Calculated properties

Task: estimate the r²SCAN+U result for Cs2MnBr5 in P4/mmm.
Answer: largest atom-resolved magnetic moment 4.01 μB, volume magnetization μ_0M 0.00 T and energy change from FM to the most stable non-FM ordering -32 meV per magnetic atom

Task: estimate the r²SCAN+U result for Mg2MnO3 in P-3m1, #164.
Answer: ρ 4.25 g cm⁻³

Task: estimate the r2SCAN result for AlB6V2 in R-3m, #166.
Answer: compression modulus 237 GPa

Task: estimate the r2SCAN result for RhTi2 in I4/mcm, #140.
Answer: largest atom-resolved magnetic moment 0.81 μB, volume magnetization μ_0M 0.00 T, absolute spin polarisation at the Fermi level 0.0 % and energy change from FM to the most stable non-FM ordering -57 meV per magnetic atom

Task: estimate the HSE06+D3 result for Hg4S3 in C2, #5.
Answer: net magnetization 0.00 Bohr magnetons per atom

Q: What does PBE give for B3O6P in C2, #5?
A: The ρ is 0.76 g cm⁻³, the energy above the convex hull of competing phases is 69 meV/atom and the cohesive energy per atom is 6.27 eV atom⁻¹.

Task: estimate the HSE06 result for Ba2BeF6 in P-3m1, #164.
Answer: heat of formation -3.70 eV atom⁻¹

Q: What does HSE06 give for MnCO3 in R3?
A: The volume is 10.5 A^3/atom.
In experiments on MnCO3 (R-3c), the volume is 10.32 Å³/atom (diffraction).

Q: What does r2SCAN give for Cs3H5Pd in P4/mbm, #127?
A: The volume is 23.3 A^3/atom.

Q: What does r2SCAN give for IrO2 in Pa-3?
A: The largest atom-resolved magnetic moment is 0.28 μB, the volume magnetization μ_0M is 0.25 T, the absolute spin polarisation at the Fermi level is 22 % and the energy change from FM to the most stable non-FM ordering is 12 meV per magnetic atom.

Task: estimate the G0W0 from r²SCAN, before the exciton result for scheelite-type BaMoO4 in I41/a.
Answer: calculated G₀W₀ quasiparticle gap (excitonic effects neglected) 6.59 eV

Q: What does r2SCAN give for ScU2 in P6/mmm, #191?
A: The compression modulus is 65 GPa.

Task: estimate the r2SCAN result for L10 NiPt in P4/mmm.
Answer: compression modulus 234 GPa

Q: What does HSE06 give for HfI7TaTe in P2, #3?
A: The calculated VBM–CBM gap is 0.56 eV.

Task: estimate the r²SCAN+rVV10 result for TlCoMn3O8 in R-3m.
Answer: compression modulus 64 GPa

Task: estimate the HSE06 result for ILaTe in R-3m, #166.
Answer: calculated VBM–CBM gap 2.80 eV

Task: estimate the r²SCAN+rVV10 result for sodium bismuth titanate in R3, #146.
Answer: ρ 6.06 g cm⁻³, energy above the convex hull of competing phases 11 meV/atom and cohesive energy per atom 5.76 eV atom⁻¹
As measured, Na0.5Bi0.5TiO3 (alloy, rhombohedral perovskite, R3c) has a density of 6.01 g/cm³ (ceramic, X-ray density, powder XRD Rietveld).

Q: What does r2SCAN give for BBeCo in Cmcm, #63?
A: The ρ is 5.64 g cm⁻³.

Q: What does r2SCAN give for AlBa2LiSi2 in Imm2, #44?
A: The heat of formation is -0.41 eV atom⁻¹.

Task: estimate the r2SCAN result for Fe2N3Re in P-6m2, #187.
Answer: largest atom-resolved magnetic moment 3.12 μB, volume magnetization μ_0M 0.00 T, absolute spin polarisation at the Fermi level 0.0 % and energy change from FM to the most stable non-FM ordering -188.5 meV per magnetic atom

Q: What does r2SCAN give for B6Hf2Ti in P6/mmm, #191?
A: The volume is 9.4 A^3/atom.

Q: What does r2SCAN give for AlCsF5Li in P-6m2, #187?
A: The net magnetization is 0.00 Bohr magnetons per atom.

Q: What does r²SCANh give for AuAsO4 in C2/c?
A: The net magnetization is 0.00 Bohr magnetons per atom.

Task: estimate the PBE result for infinite-layer SrFeO2 in P4/mmm.
Answer: ρ 5.41 g cm⁻³, energy above the convex hull of competing phases 85 meV/atom, cohesive energy per atom 5.12 eV atom⁻¹ and Fermi-level density of states 0.52 per eV per atom